andalusite (Al2SiO5): calculated and measured properties

### Thermal expansion at 300 K
| source | value | notes |
|---|---|---|
| r²SCAN, quasi-harmonic to first order | 6 10⁻⁶/K | calculated |
| r2SCAN meta-GGA | 6.2 10⁻⁶/K | calculated |
| expt. | 6.2 10⁻⁶/K | andalusite, 293 to 1273 K |
| expt. | 8.5 10⁻⁶/K | 300 to 1273 K, powder XRD |
| expt. | 8.7 10⁻⁶/K | andalusite, 298 to 573 K |

### Density
| source | value | notes |
|---|---|---|
| DFT (PBE) | 3.05 g/cm³ | calculated |
| r²SCAN+rVV10 | 3.17 g/cm³ | calculated |
| DFT (PBEsol) | 3.122 g/cm³ | calculated |
| HSE06 hybrid DFT | 3.15 g/cm³ | calculated |
| r2SCAN meta-GGA | 3.15 g/cm³ | calculated |
| expt. | 3.1426 g/cm³ | andalusite, X-ray |
| expt. | 3.2 g/cm³ | andalusite, 293 K |
| expt. | 3.15 g/cm³ | andalusite, printed as specific gravity |
| expt. | 3145 kg/m³, or 3.145 g/cm³ | andalusite, single crystal |

### Volume
| source | value | notes |
|---|---|---|
| MACE-MPA-0+D3(BJ) (machine-learned potential) | 10.87 Å³/atom | calculated |
| PET-OMat-S (machine-learned potential) | 11.02 Å³/atom | calculated |
| DFT (PBE) | 11.03 Å³/atom | calculated |
| SevenNet-0 (machine-learned potential) | 11.03 Å³/atom | calculated |
| PET-MAD-S 1.6 (machine-learned potential) | 10.71 Å³/atom | calculated |
| r2SCAN meta-GGA | 10.69 Å³/atom | calculated |
| DFT (PBEsol) | 10.77 Å³/atom | calculated |
| SevenNet-0+D3(BJ) (machine-learned potential) | 10.81 Å³/atom | calculated |
| MACE-MPA-0 (machine-learned potential) | 11.08 Å³/atom | calculated |
| rigid-ion Morse (force field) | 10.53 Å³/atom | calculated |
| HSE06 hybrid DFT | 10.68 Å³/atom | calculated |
| r²SCAN+rVV10 | 10.62 Å³/atom | calculated |
| expt. | 10.70 Å³/atom | 298 K, diffraction |